DFT results

BEEF-vdW predicts that ordered ZnS0.5Se0.25Te0.25 (space group P3m1) has a second-order elastic constant C33 of 108.0 GPa, a second-order elastic constant C44 of 21.52 GPa, a Poisson's ratio from the Hill-averaged bulk and shear moduli of 0.292, a polycrystalline longitudinal sound velocity of 4.340 km s⁻¹, a polycrystalline shear wave velocity of 2.354 km s⁻¹ and a Debye temperature (elastic) of 272.2 K.
DFT (PBEsol) gives NbMo3CN3 (space group P3m1) a second-order elastic constant C33 of 828.6 GPa, a second-order elastic constant C44 of 276.5 GPa, a Poisson's ratio from the Hill-averaged bulk and shear moduli of 0.221, a polycrystalline longitudinal sound velocity of 8.874 km s⁻¹, a polycrystalline shear wave velocity of 5.313 km s⁻¹ and a Debye temperature (elastic) of 809.5 K.
DFT (PBEsol) gives Ba2RuRhGe2 (space group P-4m2) a second-order elastic constant C33 of 15.16 GPa, a second-order elastic constant C44 of 12.59 GPa, a free-carrier plasma energy averaged over all directions of 2.757 eV, a bare in-plane plasma frequency ω_p,ab of 2.840 eV, a Drude plasma energy ħω_p along the c axis of 2.584 eV and a product of resistivity and electron mean free path, averaged over directions of 23.10 10⁻¹⁶ Ω m².
hybrid DFT (HSE06) predicts that V4GaPb (space group P4/mmm) has a second-order elastic constant C33 of 247.2 GPa, a second-order elastic constant C44 of 105.0 GPa, a Poisson's ratio from the Hill-averaged bulk and shear moduli of 0.271, a polycrystalline longitudinal sound velocity of 5.599 km s⁻¹, a polycrystalline shear wave velocity of 3.136 km s⁻¹ and a Debye temperature (elastic) of 422.0 K.
DFT (PBEsol) gives SrAl2S4 (space group I422) a second-order elastic constant C33 of 126.7 GPa, a second-order elastic constant C44 of 25.23 GPa, a Poisson's ratio from the Hill-averaged bulk and shear moduli of 0.241, a polycrystalline longitudinal sound velocity of 5.106 km s⁻¹, a polycrystalline shear wave velocity of 2.982 km s⁻¹ and a Debye temperature (elastic) of 347.4 K.
DFT (PBEsol) gives Zn4HgO5 (space group I4/m) a second-order elastic constant C33 of 236.3 GPa, a second-order elastic constant C44 of 62.63 GPa, a Poisson's ratio from the Hill-averaged bulk and shear moduli of 0.365, a polycrystalline longitudinal sound velocity of 5.235 km s⁻¹, a polycrystalline shear wave velocity of 2.413 km s⁻¹ and a Debye temperature (elastic) of 367.8 K.
DFT (PBEsol) predicts that Zn3WN4 (space group I-42m) has a second-order elastic constant C33 of 218.1 GPa, a second-order elastic constant C44 of 80.63 GPa, a Poisson's ratio from the Hill-averaged bulk and shear moduli of 0.329, a polycrystalline longitudinal sound velocity of 5.732 km s⁻¹, a polycrystalline shear wave velocity of 2.892 km s⁻¹ and a Debye temperature (elastic) of 421.7 K.
DFT (PBEsol) predicts that ZrTi3Mo6Cr2 (space group R3m) has a second-order elastic constant C33 of 285.1 GPa, a second-order elastic constant C44 of 59.12 GPa, a Poisson's ratio from the Hill-averaged bulk and shear moduli of 0.355, a polycrystalline longitudinal sound velocity of 6.089 km s⁻¹, a polycrystalline shear wave velocity of 2.890 km s⁻¹ and a Debye temperature (elastic) of 384.6 K.
DFT (PBEsol) gives hcp Ir a second-order elastic constant C33 of 666.2 GPa, a second-order elastic constant C44 of 107.6 GPa, a Poisson's ratio from the Hill-averaged bulk and shear moduli of 0.316, a polycrystalline longitudinal sound velocity of 5.151 km s⁻¹, a polycrystalline shear wave velocity of 2.674 km s⁻¹ and a Debye temperature (elastic) of 368.7 K. As measured, Ir (Fm-3m) has a longitudinal speed of sound of 5.32 km/s (polycrystal) and a Debye temperature of 420 K (calorimetric, limit T to 0 K). As measured, Ir (fcc, Fm-3m) has a Poisson's ratio of 0.26 (298 K, annealed) and a transverse speed of sound of 3050 m/s, or 3.05 km/s.
WC predicts that ordered Cs0.5Rb0.5HCl2 (space group I422) has a second-order elastic constant C33 of 18.76 GPa, a second-order elastic constant C44 of 5.12 GPa, a Poisson's ratio from the Hill-averaged bulk and shear moduli of 0.294, a polycrystalline longitudinal sound velocity of 2.731 km s⁻¹, a polycrystalline shear wave velocity of 1.476 km s⁻¹ and a Debye temperature (elastic) of 161.4 K.
DFT (PBEsol) gives HfTaV2Ge2 (space group P4mm) a second-order elastic constant C33 of 358.2 GPa, a second-order elastic constant C44 of 80.92 GPa, a free-carrier plasma energy averaged over all directions of 3.602 eV, a bare in-plane plasma frequency ω_p,ab of 3.921 eV, a Drude plasma energy ħω_p along the c axis of 2.859 eV and a product of resistivity and electron mean free path, averaged over directions of 16.52 10⁻¹⁶ Ω m².
DFT (PBEsol) gives Mg4Cu2In (space group R-3m) a second-order elastic constant C33 of 69.88 GPa, a second-order elastic constant C44 of 19.76 GPa, a Poisson's ratio from the Hill-averaged bulk and shear moduli of 0.382, a polycrystalline longitudinal sound velocity of 3.990 km s⁻¹, a polycrystalline shear wave velocity of 1.745 km s⁻¹ and a Debye temperature (elastic) of 222.1 K.
hybrid DFT (HSE06) gives HfTi2Ru3 (space group P4/mmm) a second-order elastic constant C33 of 476.0 GPa, a second-order elastic constant C44 of 99.46 GPa, a Poisson's ratio from the Hill-averaged bulk and shear moduli of 0.268, a polycrystalline longitudinal sound velocity of 6.162 km s⁻¹, a polycrystalline shear wave velocity of 3.472 km s⁻¹ and a Debye temperature (elastic) of 464.9 K.
DFT (PBEsol) predicts that Mg3CuNi2In3 (space group P-62m) has a second-order elastic constant C33 of 89.54 GPa, a second-order elastic constant C44 of 47.34 GPa, a Poisson's ratio from the Hill-averaged bulk and shear moduli of 0.313, a polycrystalline longitudinal sound velocity of 4.420 km s⁻¹, a polycrystalline shear wave velocity of 2.304 km s⁻¹ and a Debye temperature (elastic) of 300.0 K.
DFT (PBEsol) predicts that InAsO4 (space group I41/a) has a second-order elastic constant C33 of 163.3 GPa, a second-order elastic constant C44 of 35.90 GPa, a Poisson's ratio from the Hill-averaged bulk and shear moduli of 0.353, a polycrystalline longitudinal sound velocity of 5.878 km s⁻¹, a polycrystalline shear wave velocity of 2.803 km s⁻¹ and a Debye temperature (elastic) of 423.5 K.
DFT (PBEsol) predicts that Ta2WB2 (space group P4/mbm) has a second-order elastic constant C33 of 542.4 GPa, a second-order elastic constant C44 of 242.0 GPa, a Poisson's ratio from the Hill-averaged bulk and shear moduli of 0.209, a polycrystalline longitudinal sound velocity of 6.208 km s⁻¹, a polycrystalline shear wave velocity of 3.767 km s⁻¹ and a Debye temperature (elastic) of 541.2 K.
BEEF-vdW gives Hf2PSe2 (space group R-3m) a second-order elastic constant C33 of 21.48 GPa, a second-order elastic constant C44 of 5.23 GPa and a Poisson's ratio from the Hill-averaged bulk and shear moduli of 0.236.
DFT (PBEsol) gives CaAgYZn (space group P4mm) a second-order elastic constant C33 of 84.17 GPa, a second-order elastic constant C44 of 32.27 GPa, a free-carrier plasma energy averaged over all directions of 3.629 eV, a bare in-plane plasma frequency ω_p,ab of 3.899 eV, a Drude plasma energy ħω_p along the c axis of 3.018 eV and a product of resistivity and electron mean free path, averaged over directions of 16.87 10⁻¹⁶ Ω m².
DFT (PBEsol) predicts that Sc6RhP2 (space group P-62m) has a second-order elastic constant C33 of 131.2 GPa, a second-order elastic constant C44 of 65.47 GPa, a Poisson's ratio from the Hill-averaged bulk and shear moduli of 0.302, a polycrystalline longitudinal sound velocity of 5.988 km s⁻¹, a polycrystalline shear wave velocity of 3.188 km s⁻¹ and a Debye temperature (elastic) of 400.4 K.
DFT (PBEsol) gives Ta2Cr3Mn (space group R-3m) a second-order elastic constant C33 of 405.0 GPa, a second-order elastic constant C44 of 71.64 GPa, a Poisson's ratio from the Hill-averaged bulk and shear moduli of 0.366, a polycrystalline longitudinal sound velocity of 5.555 km s⁻¹, a polycrystalline shear wave velocity of 2.553 km s⁻¹ and a Debye temperature (elastic) of 362.0 K.
DFT (PBEsol) predicts that AlZr4InC2 (space group P-6m2) has a second-order elastic constant C33 of 235.3 GPa, a second-order elastic constant C44 of 86.07 GPa, a Poisson's ratio from the Hill-averaged bulk and shear moduli of 0.210, a polycrystalline longitudinal sound velocity of 6.361 km s⁻¹, a polycrystalline shear wave velocity of 3.854 km s⁻¹ and a Debye temperature (elastic) of 488.7 K.
DFT (PBEsol) gives BaAuAl2Ge (space group I4mm) a second-order elastic constant C33 of 108.5 GPa, a second-order elastic constant C44 of 53.02 GPa, a free-carrier plasma energy averaged over all directions of 3.769 eV, a bare in-plane plasma frequency ω_p,ab of 4.304 eV, a Drude plasma energy ħω_p along the c axis of 2.358 eV and a product of resistivity and electron mean free path, averaged over directions of 22.99 10⁻¹⁶ Ω m².
DFT (PBEsol) gives LaPd3Au2 (space group P6/mmm) a second-order elastic constant C33 of 277.0 GPa, a second-order elastic constant C44 of 49.38 GPa, a free-carrier plasma energy averaged over all directions of 4.156 eV, a bare in-plane plasma frequency ω_p,ab of 3.307 eV, a Drude plasma energy ħω_p along the c axis of 5.471 eV and a product of resistivity and electron mean free path, averaged over directions of 16.51 10⁻¹⁶ Ω m².
DFT (PBEsol) predicts that WAgGa (space group P4/nmm) has a second-order elastic constant C33 of 178.3 GPa, a second-order elastic constant C44 of 56.73 GPa, a free-carrier plasma energy averaged over all directions of 2.974 eV, a bare in-plane plasma frequency ω_p,ab of 3.291 eV, a Drude plasma energy ħω_p along the c axis of 2.209 eV and a product of resistivity and electron mean free path, averaged over directions of 28.41 10⁻¹⁶ Ω m².
DFT (PBEsol) predicts that Ti5S4 (space group I4/m) has a second-order elastic constant C33 of 206.1 GPa, a second-order elastic constant C44 of 75.10 GPa, a Poisson's ratio from the Hill-averaged bulk and shear moduli of 0.276, a polycrystalline longitudinal sound velocity of 6.472 km s⁻¹, a polycrystalline shear wave velocity of 3.602 km s⁻¹ and a Debye temperature (elastic) of 475.0 K.
DFT (PBEsol) predicts that Ti4AlC2S (space group P-6m2) has a second-order elastic constant C33 of 309.1 GPa, a second-order elastic constant C44 of 139.2 GPa, a Poisson's ratio from the Hill-averaged bulk and shear moduli of 0.181, a polycrystalline longitudinal sound velocity of 8.755 km s⁻¹, a polycrystalline shear wave velocity of 5.462 km s⁻¹ and a Debye temperature (elastic) of 764.3 K.
PBEsol+D3(BJ) gives InAlO3 (space group R3m) a second-order elastic constant C33 of 332.9 GPa, a second-order elastic constant C44 of 104.4 GPa, a Poisson's ratio from the Hill-averaged bulk and shear moduli of 0.305, a polycrystalline longitudinal sound velocity of 7.328 km s⁻¹, a polycrystalline shear wave velocity of 3.884 km s⁻¹ and a Debye temperature (elastic) of 582.6 K.
DFT (PBEsol) predicts that HgSnAsSb (space group R3m) has a second-order elastic constant C33 of 71.78 GPa, a second-order elastic constant C44 of 10.57 GPa, a Poisson's ratio from the Hill-averaged bulk and shear moduli of 0.343, a polycrystalline longitudinal sound velocity of 3.113 km s⁻¹, a polycrystalline shear wave velocity of 1.523 km s⁻¹ and a Debye temperature (elastic) of 161.9 K.
DFT (PBEsol) gives Ti4NiAl (space group I422) a second-order elastic constant C33 of 168.6 GPa, a second-order elastic constant C44 of 16.48 GPa, a free-carrier plasma energy averaged over all directions of 2.283 eV, a bare in-plane plasma frequency ω_p,ab of 1.777 eV, a Drude plasma energy ħω_p along the c axis of 3.052 eV and a product of resistivity and electron mean free path, averaged over directions of 14.82 10⁻¹⁶ Ω m².
DFT (PBEsol) predicts that WRh4 (space group I4/m) has a second-order elastic constant C33 of 448.4 GPa, a second-order elastic constant C44 of 202.1 GPa, a Poisson's ratio from the Hill-averaged bulk and shear moduli of 0.283, a polycrystalline longitudinal sound velocity of 6.013 km s⁻¹, a polycrystalline shear wave velocity of 3.308 km s⁻¹ and a Debye temperature (elastic) of 456.9 K.
DFT (r2SCAN) predicts that LaAu4 (space group I4/mmm) has a second-order elastic constant C33 of 139.0 GPa, a second-order elastic constant C44 of 12.43 GPa, a Poisson's ratio from the Hill-averaged bulk and shear moduli of 0.421, a polycrystalline longitudinal sound velocity of 3.010 km s⁻¹, a polycrystalline shear wave velocity of 1.114 km s⁻¹ and a Debye temperature (elastic) of 134.9 K.
DFT (r2SCAN) predicts that Ti2N2S (space group P-3m1) has a second-order elastic constant C33 of 298.3 GPa, a second-order elastic constant C44 of 104.9 GPa, a Poisson's ratio from the Hill-averaged bulk and shear moduli of 0.294, a polycrystalline longitudinal sound velocity of 8.341 km s⁻¹, a polycrystalline shear wave velocity of 4.505 km s⁻¹ and a Debye temperature (elastic) of 651.3 K.